Calculated properties

Ge3Si3N8 [C2], +2.4% biaxial strain in the (010) plane
functional: PBE
electron band mass: 0.32 m_e

δ2-MoN
functional: PBE
volume: 10.1 Å^3/atom
measured: MoN (P63mc): volume 10.01 Å³/atom (diffraction)

ScB2AlN4 [P-42m]
functional: PBE
ΔEf: -0.75 eV per atom

WMo₃Se₂Te₆ [P3m1], [1-100] axis strained uniaxially by +3%
functional: rev-vdW-DF2
lattice parameter a: 3.550 Å
unit-cell parameter c: 27.43 Å
volumetric mass density: 7.880 g/cm^3
mean nearest-neighbour distance: 2.674 Å
minimum first-shell coordination distance d_min of Te: 2.720 Å
longest Te–X distance (X = first-shell neighbor): 2.754 Å

ScInO3 [R-3], +1% biaxial strain in the (0001) plane
functional: PBEsol
perpendicular strain ε⊥ along the (0001) normal: -0.802 %

InGa₂Sb₃ [P3m1]
functional: PET-OMAD-S+D3(BJ) (machine-learned potential)
G_VRH: 22.92 GPa
E_Hill: 59.63 GPa
elastic stiffness coefficient c11: 84.41 GPa
elastic stiffness coefficient c12: 33.97 GPa
elastic stiffness coefficient c13: 28.98 GPa
elastic stiffness coefficient c33: 96.24 GPa

zinc-blende PbSe
functional: PET-MAD-S 1.6 (machine-learned potential)
remark: doubtful: it includes the strain energy of another functional's geometry
E − E_rocksalt: 246.3 meV per atom

Ni₅CuSe₆ [R-3]
functional: MACE-MPA-0 (machine-learned potential)
ΔEf: -0.22 eV per atom

Na₂FeO₃ [Cmc2₁]
functional: r2SCAN+rVV10
calculated Eg (direct): 0.799 eV

TaBSi2 [P3m1]
functional: PBEsol
elastic stiffness coefficient c44: 67.21 GPa
Poisson's ratio (Voigt–Reuss–Hill average): 0.318
polycrystalline longitudinal sound velocity: 5.906 km s⁻¹
transverse elastic wave velocity in the polycrystal: 3.051 km s⁻¹
elastic-constant Debye temperature TD: 425.2 K

HfSn₃Se₈ [P-4m2]
functional: PBEsol
volume: 25.6 Å^3/atom

V₃MoO₆ [R3]
functional: PBEsol
volume: 9.7 Å^3/atom

Fe₆GaIn [P4/mmm], under 10 GPa
functional: PBEsol
density of states within about 0.2 eV of the Fermi energy: 0.503 states/eV per atom
spin polarization ratio near the Fermi energy: -11.60 %
largest local magnetic moment (spin contribution): 2.318 μB

CdS [P63mc], at 1.5 GPa
functional: PBE
relative volume variation: -2.610 %

rock-salt HfN [Fm-3m]
functional: PW91
volume: 11.7 Å^3/atom
measured: volume 11.53 Å³/atom (diffraction)

FeCo₂Ni [P3m1]
functional: LDA
calculated band gap Eg: 0.00 eV